First-principles data

rVV10 gives B2 ScRh a length of lattice vector a of 3.244 Å. Experimentally, it has a = 3.206 Å (experimental lattice constant quoted from earlier work).
r²SCAN predicts that HfAu3 (space group Pmmn) has a length of lattice vector a of 4.819 Å, a unit-cell edge length b of 6.062 Å and a c-axis lattice parameter of 4.916 Å.
HSE06 predicts that WOF4 (space group P-1) (remark: it relaxed far from the starting structure) has a length of lattice vector a of 5.820 Å, a unit-cell edge length b of 9.188 Å, a c-axis lattice parameter of 9.274 Å, a unit cell angle ∠(b, c) of 110.17 °, a unit cell parameter beta of 91.10 ° and an interaxial angle gamma of 90.90 °.
PBE gives orthorhombic BaEu₂ZnO₅ (space group Pnma, #62) a length of lattice vector a of 12.610 Å, a unit-cell edge length b of 5.818 Å and a c-axis lattice parameter of 7.283 Å. When it is measured, a = 7.179, b = 12.536, c = 5.791 Å (orthorhombic green phase (BaY2CuO5 type), (Pbnm setting, x-ray powder Rietveld refinement, on the paper's own axes).
revPBE+D3 gives cubic Mg₂Pb (space group Fm-3m, #225) a length of lattice vector a of 6.757 Å. As measured, it has a = 6.82 Å (fluorite type (C1)).
vdW-DF3-opt2 gives A15 Cr₃Ir a length of lattice vector a of 4.628 Å. As measured, Cr3Ir (Pm-3n) has a = 4.685 Å (A15).
revPBE+D3 gives chalcopyrite AgInSe2 (space group I-42d) a length of lattice vector a of 6.106 Å and a c-axis lattice parameter of 11.776 Å. Measurements on it find a = 6.102, c = 11.69 Å (chalcopyrite, 298 K).
SCAN predicts that Ni3Sn-type LaAl₃ (space group P6₃/mmc, #194) has a length of lattice vector a of 6.702 Å and a c-axis lattice parameter of 4.573 Å. Experimentally, it has a = 6.667, c = 4.616 Å (hexagonal, precipitate in Ti alloy).
PBE0 gives monoclinic KSb₅S₈ (space group Pc, #7) a length of lattice vector a of 8.481 Å, a unit-cell edge length b of 19.842 Å, a c-axis lattice parameter of 12.531 Å and a unit cell parameter beta of 132.18 °.
B3LYP predicts that Cs₂AgBiBr₆ double perovskite has a length of lattice vector a of 11.646 Å. As measured, Cs2AgBiBr6 (Fm-3m) has a = 11.25 Å (cubic double perovskite, single crystal, 298 K).
BLYP predicts that B20 MnSi (space group P213) has a length of lattice vector a of 4.587 Å. In experiments on it, a = 4.548 Å (B20 (FeSi type)).
r2SCAN+D4 predicts that DyCuGe (space group P63mc) has a length of lattice vector a of 4.207 Å and a c-axis lattice parameter of 7.234 Å. Experimentally, it has a = 4.231, c = 7.179 Å (polycrystal, 300 K, powder XRD).
rVV10 gives tetragonal perovskite BaTiO₃ a length of lattice vector a of 4.011 Å and a c-axis lattice parameter of 4.146 Å. In the lab, it shows a = 3.99, c = 4.04 Å (tetragonal perovskite).
BLYP gives YAl2 (space group Fd-3m) a length of lattice vector a of 7.960 Å. When it is measured, a = 7.863 Å (powder XRD).
r2SCAN+D3 predicts that CsSCN (space group Pnma) has a length of lattice vector a of 7.958 Å, a unit-cell edge length b of 6.231 Å and a c-axis lattice parameter of 8.368 Å. Measurements on it find a = 7.978, b = 6.332, c = 8.332 Å (diffraction, on the paper's own axes).
optB86b-vdW predicts that ferruccite (NaBF4) (space group Cmcm) has a length of lattice vector a of 6.816 Å, a unit-cell edge length b of 6.154 Å and a c-axis lattice parameter of 6.826 Å. Experimentally, it has a = 6.842, b = 6.272, c = 6.795 Å (293 K, synchrotron powder XRD, on the paper's own axes).